DFT results

At the HSE level, Hg1 Li1 Te2 Tl1 (No. 119) shows a calculated least direct gap of 1.66 eV.

According to PBE0, Ca1 Cl2 F8 (No. 124) has a calculated least direct gap of 6.49 eV and a density of 2.41 g/cm³.

According to HSE, germanium difluoride (No. 19) has a calculated least direct gap of 5.62 eV.

At the HSE level, TaO2F (P4/mmm) shows a calculated least direct gap of 4.09 eV, a calculated band gap with spin-orbit coupling of 2.93 eV and a density of 6.39 g/cm³. Experimentally, TaO2F (Pm-3m) has an optical gap of 4.1 eV (powder, diffuse reflectance).

According to HSE, potassium chlorate (No. 160) has a calculated least direct gap of 7.07 eV, a density of 2.33 g/cm³ and an energy above competing phases of 158 meV/atom. In experiments on KClO3 (P21/m), the band gap is 8.0 eV (reflection and photoemission yield spectra). In experiments on KClO3 (monoclinic, P21/m), the density is 2.32 g/cm³.

According to HSE, sodium tellurate (No. 74) has a calculated least direct gap of 3.65 eV.

According to GGA-PBE, Sn2TeS (Pmc21) has a calculated least direct gap of 0.76 eV.

At the HSE level, Ga3 Ir1 S3 (No. 8) shows a calculated least direct gap of 2.98 eV.

According to HSE, Au3 Cu1 S2 (No. 166) has a calculated least direct gap of 2.70 eV and a calculated band gap with spin-orbit coupling of 2.26 eV.

At the HSE level, Hg2 Mn4 P6 Sr3 (No. 12) shows a calculated least direct gap of 1.23 eV and a calculated band gap with spin-orbit coupling of 1.23 eV.

According to HSE, As1 La1 O6 Si1 (No. 149) has a calculated least direct gap of 6.50 eV.

At the r²SCAN+rVV10 level, mercury gallium selenide (No. 121) shows a calculated least direct gap of 1.16 eV. As measured, HgGa2Se4 (thiogallate, I-4) has a smallest direct gap of 1.95 eV (300 K, optical).

According to GGA-PBEsol, Ca3Dy3(BO3)5 (P63mc) (remark: 4f levels left out) has a calculated least direct gap of 4.47 eV.

At the GGA-PBEsol level, Al2 C2 Ca1 (No. 164) shows a calculated least direct gap of 1.85 eV.

According to HSE, thallium bismuth sulfide (No. 194) has a calculated least direct gap of 1.08 eV. As measured, TlBiS2 (R-3m) has a band gap of 0.4 eV.

At the r²SCANh level, Cs4 Cu2 Pd1 S6 (No. 12) shows a calculated least direct gap of 1.50 eV and a density of 3.81 g/cm³.

According to optB86b-vdW, beta-GaO(OH) (Pmn21) has a calculated least direct gap of 3.21 eV. In experiments on GaO(OH) (α, Pnma), the optical gap is 5.27 eV (direct allowed transition, sol-gel dip-coated film on quartz, UV-VIS absorption).

According to r²SCAN, CaSiN2 (P41212) has a calculated least direct gap of 3.69 eV. As measured, CaSiN2 (Pbca) has an optical gap of 4.5 eV (at an unstated temperature, by diffuse reflectance).

According to HSE, Li2Al2Te3Se (C2) has a calculated least direct gap of 3.13 eV.

According to HSE, Cd2 Cs1 Cu1 Se3 (No. 40) has a calculated least direct gap of 0.74 eV.

At the HSE level, Hg1 K2 O2 (No. 139) shows a calculated least direct gap of 3.75 eV, a density of 4.74 g/cm³ and an energy above competing phases of -228 meV/atom.

According to HSE, Ba1 P2 Se6 Sn1 (No. 4) has a calculated least direct gap of 2.87 eV.

According to HSE, O3 Pd1 Sr2 (No. 71) has a calculated least direct gap of 2.36 eV, a density of 6.08 g/cm³ and an energy above competing phases of -36 meV/atom. Measurements on O3 Pd1 Sr2 (Immm) find a density of 6.06 g/cm³ (X-ray density, X-ray powder diffraction).

According to r²SCAN+rVV10, Ba4 K1 Nb3 S12 (No. 1) has a calculated least direct gap of 2.74 eV.

At the r²SCAN level, O10 Pb2 Ta3 Tl1 (No. 25) shows a calculated least direct gap of 3.56 eV.

At the HSE level, Br5 Cs3 H1 Na1 (No. 176) shows a calculated least direct gap of 5.50 eV.

According to HSE, K1 S2 Sc1 (No. 166) has a calculated least direct gap of 3.72 eV.

At the HSE level, Cl5 Rb1 (No. 8) shows a calculated least direct gap of 3.64 eV.

According to HSE, La2 Mg1 O4 (No. 64) has a calculated least direct gap of 4.67 eV.

According to r²SCAN+rVV10, O12 P2 Pb1 Si1 Sn4 (No. 9) has a calculated least direct gap of 3.79 eV.

According to HSE, Cl3 I3 Ni2 Pb1 (No. 143) has a calculated least direct gap of 2.76 eV.

According to r²SCAN+rVV10, (HF)3(OF2) (P1) (no spin) has a calculated least direct gap of 4.08 eV.